Calculated properties

Task: estimate the PBE result for cubic SrVO3 (space group Pm-3m) (at 12 GPa).
Answer: a 3.786 Å, crystal density 5.710 g/cc and average nearest-neighbour interatomic distance 2.050 Å
Measurements on SrVO3 (cubic perovskite, Pm-3m) at ambient pressure find a = 3.842 Å (powder X-ray diffraction).

Task: estimate the r2SCAN result for Hf$_5$C$_4$N (space group R-3m).
Answer: a 3.265 Å, cell parameter along the c axis 39.89 Å, crystal density 12.91 g/cc and average nearest-neighbour interatomic distance 2.279 Å

Q: What does PBE give for A15 CoV$_3$?
A: The a is 4.648 Å, the crystal density is 7.004 g/cc and the average nearest-neighbour interatomic distance is 2.393 Å.
Experimentally, it has a = 4.675 Å (cubic).

Q: What does PBE give for FeMoAs2 (space group Pmn21)?
A: The a is 3.348 Å, the lattice parameter b is 5.810 Å, the cell parameter along the c axis is 6.343 Å, the crystal density is 8.120 g/cc, the average nearest-neighbour interatomic distance is 2.465 Å and the minimum distance from Mo to its nearest neighbors is 2.458 Å.

Task: estimate the PBE+U result for Ga$_3$Ir$_2$Gd (space group Cmcm).
Answer: a 9.376 Å, lattice parameter b 8.051 Å and cell parameter along the c axis 5.698 Å

Task: estimate the PBE result for ordered In$_{0.8}$Ga$_{0.2}$Sb (space group R3m) (at 3 GPa).
Answer: a 4.531 Å, cell parameter along the c axis 55.57 Å, crystal density 5.737 g/cc, average nearest-neighbour interatomic distance 2.756 Å, minimum distance from Sb to its nearest neighbors 2.646 Å and longest Sb bond length in the first coordination shell 2.811 Å

Q: What does rev-vdW-DF2 give for ReTiS$_4$ (space group P-6m2) (at 2 GPa)?
A: The a is 3.268 Å, the cell parameter along the c axis is 11.04 Å, the crystal density is 5.891 g/cc, the average nearest-neighbour interatomic distance is 2.407 Å, the minimum distance from Ti to its nearest neighbors is 2.415 Å and the longest Ti bond length in the first coordination shell is 2.415 Å.

Q: What does PBE give for K3NaCr2O8 (space group P-3m1)?
A: The a is 5.950 Å, the cell parameter along the c axis is 7.625 Å, the crystal density is 2.644 g/cc, the average nearest-neighbour interatomic distance is 1.941 Å, the minimum distance from Cr to its nearest neighbors is 1.638 Å and the longest Cr bond length in the first coordination shell is 1.666 Å.
In experiments on it, a = 5.857, c = 7.521 Å (X-ray diffraction) and the density is 2.767 g/cm³ (hexagonal).

Task: estimate the PBEsol result for W2Mo3N5 (space group P-6m2) (+1.6% biaxial strain in the (0001) plane).
Answer: a 2.891 Å, cell parameter along the c axis 14.12 Å, crystal density 11.79 g/cc, average nearest-neighbour interatomic distance 2.169 Å, minimum distance from N to its nearest neighbors 2.154 Å and longest N bond length in the first coordination shell 2.225 Å

Task: estimate the PBE result for L21 SnCuNi$_2$.
Answer: a 5.993 Å, crystal density 9.246 g/cc, average nearest-neighbour interatomic distance 2.595 Å, minimum distance from Cu to its nearest neighbors 2.595 Å and longest Cu bond length in the first coordination shell 2.595 Å
In the lab, it shows a = 5.932 Å (diffraction).

Q: What does PBE give for SnPbO$_3$ (space group Amm2) (-3% uniaxial strain along [001])?
A: The a is 4.148 Å, the lattice parameter b is 5.897 Å, the cell parameter along the c axis is 5.732 Å, the crystal density is 8.857 g/cc, the average nearest-neighbour interatomic distance is 2.114 Å and the minimum distance from Sn to its nearest neighbors is 2.029 Å.
In experiments on unstrained SnPbO3 (phase not stated), the density is 8.1 g/cm³.

Task: estimate the PBEsol result for ZnGeN$_2$ (space group R3m).
Answer: a 3.183 Å, cell parameter along the c axis 15.76 Å, crystal density 5.981 g/cc, average nearest-neighbour interatomic distance 1.873 Å, minimum distance from N to its nearest neighbors 1.780 Å and longest N bond length in the first coordination shell 2.080 Å

Task: estimate the PBE result for VHf$_2$AlO$_8$ (space group I-4).
Answer: a 4.889 Å, cell parameter along the c axis 10.45 Å, crystal density 7.482 g/cc and average nearest-neighbour interatomic distance 1.842 Å

Q: What does PBE give for In$_9$Co$_2$K (space group P6/mmm) (at 1 GPa)?
A: The a is 8.819 Å, the cell parameter along the c axis is 4.255 Å, the crystal density is 6.898 g/cc, the average nearest-neighbour interatomic distance is 2.805 Å, the minimum distance from In to its nearest neighbors is 2.546 Å and the longest In bond length in the first coordination shell is 3.283 Å.
Measurements on In9Co2K (P6/mmm) at ambient pressure find a = 8.791, c = 4.236 Å (293 K, diffraction).

Task: estimate the PBE result for CoZrH$_3$ (space group Cmcm).
Answer: a 3.537 Å, lattice parameter b 10.37 Å, cell parameter along the c axis 4.313 Å, crystal density 6.431 g/cc and average nearest-neighbour interatomic distance 1.750 Å
In experiments on it, a = 3.527, b = 10.463, c = 4.343 Å (powder, 298 K, diffraction, on the paper's own axes) and the density is 6.5 g/cm³.

Task: estimate the PBEsol result for HfTi3AlN3 (space group P-6m2) (+1% uniaxial strain along [11-20]).
Answer: a 3.033 Å, cell parameter along the c axis 23.48 Å, crystal density 6.905 g/cc, average nearest-neighbour interatomic distance 2.194 Å, minimum distance from Hf to its nearest neighbors 2.188 Å and longest Hf bond length in the first coordination shell 2.217 Å

Task: estimate the r2SCAN result for Ru$_2$NbZrSi$_2$ (space group Pm) (at 6 GPa).
Answer: a 6.503 Å, lattice parameter b 3.717 Å, cell parameter along the c axis 11.10 Å, crystal density 8.218 g/cc, average nearest-neighbour interatomic distance 2.518 Å and minimum distance from Nb to its nearest neighbors 2.640 Å

Q: What does PBEsol give for Cd$_4$S$_2$SeTe (space group P3m1) (P3m1 order with 20% unlike pairs)?
A: The a is 4.267 Å, the cell parameter along the c axis is 14.00 Å, the crystal density is 5.417 g/cc and the average nearest-neighbour interatomic distance is 2.577 Å.

Task: estimate the PBE result for NiCo$_7$Fe$_8$ (space group P4/mmm) (at 6 GPa).
Answer: a 2.821 Å, cell parameter along the c axis 22.48 Å, crystal density 8.521 g/cc, average nearest-neighbour interatomic distance 2.437 Å, minimum distance from Co to its nearest neighbors 2.427 Å and longest Co bond length in the first coordination shell 2.444 Å

Q: What does PBEsol give for CrMoB8 (space group C2/m) (+1% biaxial strain in the (010) plane)?
A: The a is 7.499 Å, the lattice parameter b is 2.876 Å, the cell parameter along the c axis is 7.474 Å, the crystal density is 4.883 g/cc, the average nearest-neighbour interatomic distance is 1.842 Å and the minimum distance from Mo to its nearest neighbors is 2.185 Å.

Task: estimate the r2SCAN result for PtLi$_2$C$_2$ (space group P-3m1) (+1% uniaxial strain along [11-20]) (remark: doubtful).
Answer: a 3.831 Å

Task: estimate the PBE result for ordered Zr$_{0.25}$Ti$_{0.75}$O$_2$ (space group Cm) (+1.6% biaxial strain in the (100) plane).
Answer: a 12.40 Å, lattice parameter b 3.884 Å, cell parameter along the c axis 6.851 Å, crystal density 3.830 g/cc, average nearest-neighbour interatomic distance 1.891 Å and minimum distance from O to its nearest neighbors 1.779 Å

Task: estimate the PBE result for PdNiGeSi (space group Pmm2) (at 4.5 GPa).
Answer: a 3.280 Å, lattice parameter b 3.331 Å, cell parameter along the c axis 4.970 Å, crystal density 8.131 g/cc, average nearest-neighbour interatomic distance 2.377 Å and minimum distance from Pd to its nearest neighbors 2.389 Å

Task: estimate the PBEsol result for Fe$_3$Mn$_3$Ge$_2$ (space group P-6m2).
Answer: a 5.086 Å, cell parameter along the c axis 4.083 Å, crystal density 8.670 g/cc, average nearest-neighbour interatomic distance 2.474 Å, minimum distance from Mn to its nearest neighbors 2.441 Å and longest Mn bond length in the first coordination shell 2.646 Å